InGaZnO₄ (No. 160), under +0.8% of biaxial strain in the (0001) plane (on the ordered crystal's own axes) / PBE0@PBE / theoretical maximum bandgap in the neighbourhood of the Fermi energy: 3.623 eV / theoretical HOMO-LUMO energy gap ΔEHL: 3.623 eV [measured: unstrained InGaZnO4 (R-3m): band gap 3.27 eV (powder, optical gap)]